We ran r2SCANh on monoclinic MgUZr22O24N16 (space group Pm) and found that its calculated band gap with spin-orbit coupling is 2.54 eV, its density is 5.23 g/cm³ and its energy above competing phases is 32 meV/atom.
We ran the study of doping limits (r2SCAN, against HSE06's band edges) on DyZnAsO (space group R-3m) and found that its p-type doping limit above the valence-band top is -1.08 eV and its n-type doping limit below the conduction-band bottom is 0.57 eV.
We ran HSE06 on tetragonal Cu2MgGeSe4 (space group I-42m) and found that its calculated least direct gap is 1.22 eV.
We ran r²SCAN on L21 Ni2TiIn and found that its net moment is 0.00 μB per atom.
When triclinic CaY7Si3O16(AsO4) (space group P1) is calculated with r²SCAN, the density is 4.31 g/cm³, the energy above competing phases is 17 meV/atom and the cohesive energy is 6.70 eV/atom.
We ran r²SCAN on orthorhombic NaHf2Ta4Bi2 (space group Pmmm) and found that its net moment is 0.00 μB per atom.
We ran r²SCAN on tetragonal MoGeSi (space group I4mm) and found that its density is 7.67 g/cm³, its energy above competing phases is 58 meV/atom, its cohesive energy is 4.98 eV/atom and its states at Fermi level is 0.07 per eV per atom.
When BaMg(CO3)2 (space group R-3c) is calculated with r²SCAN, the volume is 12.2 Å³ per atom. In experiments on BaMg(CO3)2 (R32), the volume is 12.21 Å³/atom (diffraction).
We ran r²SCAN on trigonal MgPdTeO6 (space group P312) and found that its calculated least direct gap is 2.10 eV.
When KNa2BiTe3 (space group P213) is calculated with r²SCAN, the energy of formation is -0.86 eV per atom.
When tetragonal KIn4As3Se2 (space group P-4m2) is calculated with r2SCAN+rVV10, the volume is 28.8 Å³ per atom.
We ran r2SCAN+rVV10 on tetragonal gallium(III) telluride (space group P4_2/n) and found that its energy of formation is -0.31 eV per atom. In experiments on Ga2Te3 (α, F-43m), the formation enthalpy is -239 kJ/mol.
When orthorhombic W4CoSi2 (space group Cmmm) is calculated with r²SCAN, the shear modulus is 144 GPa and the Young's modulus is 372 GPa.
When orthorhombic Ba2PdH4 (space group Pnma) is calculated with r2SCAN+rVV10, the density is 5.26 g/cm³ and the cohesive energy is 3.21 eV/atom.
We ran r2SCAN+rVV10 on the (12-30) surface of AcCl3 (space group P63/m) and found that its surface energy is 0.34 J/m².
We ran r²SCAN on the (001) monoclinic Al16AsP15 surface (space group P2/m) and found that its ionization potential is 5.85 eV.
We ran r²SCAN on orthorhombic Be4TeS3 (space group Pmn2_1) and found that its shear modulus is 60 GPa and its Young's modulus is 145 GPa.
We ran r2SCAN+rVV10 on tetragonal Ta4AgSe2 (space group I4/mmm) and found that its bulk modulus is 123 GPa.
When the (110) surface of L10 MnPd (space group P4/mmm) is calculated with RPBE (remark: on (110), C next to Mn and Pd, O to Mn), the energy of CO2's fragments side by side in RPBE is 0.10 eV.
When monoclinic CsSc3Te5 (space group C2/m) is calculated with r2SCAN+rVV10, the volume is 32.8 Å³ per atom.
We ran r²SCAN on tetragonal CsSc3Ru2Sn (space group P4/nmm) and found that its density is 5.57 g/cm³, its energy above competing phases is 82 meV/atom, its cohesive energy is 4.57 eV/atom and its states at Fermi level is 0.53 per eV per atom.
When orthorhombic V5WO12 (space group Cmmm) is calculated with r²SCAN (remark: the magnetic order is undecided), the net moment is 0.39 μB per atom.
We ran r²SCAN on orthorhombic LaPtGa2 (space group Cmcm) and found that its shear modulus is 36 GPa and its Young's modulus is 96 GPa.
When orthorhombic TaPt (space group Pmma) is calculated with GGA-PBEsol, the net moment is 0.00 μB per atom.
We ran r²SCAN on the (11-20) rhombohedral Ba3Sn2Te6 surface (space group R-3c) and found that its surface energy is 0.27 J/m².
We ran HSE06 on tetragonal lead(II) oxide (space group P4/nmm) and found that its calculated band gap is 2.23 eV. In the lab, PbO (P4/nmm) shows a band gap of 1.96 eV (α, direct).
When orthorhombic Pd5Cd (space group Cmmm) is calculated with r²SCAN, the bulk modulus is 164 GPa.
We ran the study of doping limits (r2SCAN, against HSE06's band edges) on orthorhombic K2CuVS4 (space group Fddd) and found that its n-type doping limit below the conduction-band bottom is -0.25 eV.
When orthorhombic Ba4Cu3Si (space group Amm2) is calculated with r²SCAN, the net moment is 0.00 μB per atom.
When the (11-20) trigonal Sr3La3Sc3Ge2SiO18 surface (space group P3) is calculated with r²SCAN, the surface energy is 1.29 J/m².
When monoclinic Sr2C3 (space group C2/m) is calculated with r2SCAN+rVV10, the volume is 17.2 Å³ per atom.
When the (0001) surface of Cs4NaSnWO3F9 (space group R3m) is calculated with r²SCAN, the surface energy is 0.22 J/m².